Simulation summary

compound	symmetry	system	theory	remark	result	measured
trigonal Tl$_4$V$_2$O$_7$	P$\bar{3}$m1, no. 164	-	r2SCAN	-	net magnetic moment μ 0.0 μ_B/atom	-
monoclinic Al$_2$TiO$_5$	Cc, no. 9	(100)-oriented surface	r2SCAN	may be polar	E$_{surf}$ 1.8 J/m²	-
rhombohedral ZnAlPSe	R3m, no. 160	-	HSE06+D3	-	calculated bandgap 2.9 eV	-
trigonal SrSc$_2$Hf$_4$S$_{12}$	P$\bar{3}$1m, no. 162	-	r2SCAN+rVV10	-	average volume per atom 24 A^3/atom	-
orthorhombic RbMnN$_2$	Cmce, no. 64	-	r2SCAN	-	bulk modulus B 44 GPa	-
tetragonal AgAlS$_2$	P$\bar{4}$m2, no. 115	-	r2SCAN+rVV10	-	calculated density 3.95 g/cm^3; decomposition energy (negative if stable) 37 meV atom⁻¹; E$_{coh}$ per atom 4.13 eV atom⁻¹	AgAlS2 (chalcopyrite, I-42d): density = 3.94 g/cm³
trigonal Rh$_3$AgSn$_2$	P$\bar{3}$m1, no. 164	slab: large	r2SCAN	-	H$_2$O adsorption energy (r2SCAN) -0.42 eV; NH$_3$ adsorption energy (r2SCAN) -0.65 eV; r2SCAN adsorption energy difference (H$_2$O minus NH$_3$) 0.23 eV	-
orthorhombic Ba$_3$Hf$_5$O$_{13}$	Pmma, no. 51	(001)-oriented surface	the study of adsorption in HSE06 (starting from r2SCAN's structures)	-	energy of carbon adsorption with the Heyd–Scuseria–Ernzerhof (HSE06) functional 5.15 eV	-
full-Heusler Fe$_2$MnSi	-	-	r2SCAN	-	average volume per atom 11 A^3/atom	volume = 10.92 Å³/atom (diffraction)
cubic Hf$_2$ReRh	Fm$\bar{3}$m, no. 225	-	r2SCAN	-	average volume per atom 17 A^3/atom	-
AuTaN2	R-3m	-	r2SCAN	-	calculated density 12.61 g/cm^3; decomposition energy (negative if stable) 255 meV atom⁻¹; E$_{coh}$ per atom 5.80 eV atom⁻¹	-
filled skutterudite KRu$_4$Sb$_{12}$	-	(100)-oriented surface, slab: large	RPBE	-	DFT-RPBE OH adsorption energy -0.12 eV; DFT-RPBE OOH adsorption energy 3.16 eV; DFT-RPBE adsorption energy of OH relative to that of OOH -3.28 eV	-
cubic LiLaPd$_6$B	F$\bar{4}$3m, no. 216	-	PBEsol	-	calculated density 9.60 g/cm^3; decomposition energy (negative if stable) -40 meV atom⁻¹; electronic DOS g(E$_F$) 0.18 per eV per atom	-
BaNb2O6	P-1	-	r2SCAN	-	average volume per atom 15 A^3/atom	BaNb2O6 (P21/c): volume = 13.86 Å³/atom (diffraction)
Cu3NiTe8	R-3	-	r2SCAN	-	site magnetic moment (max.) 0.67 Bohr magnetons; saturation magnetization 0.03 T; spin polarization ratio at the Fermi energy (absolute value) 24 %; min(E$_{non}$-FM) − E$_{FM}$ 17 meV per magnetic atom	-
triclinic AlV(P$_2$O$_7$)$_2$	P$\bar{1}$, no. 2	-	r2SCAN+rVV10	-	average volume per atom 12 A^3/atom	-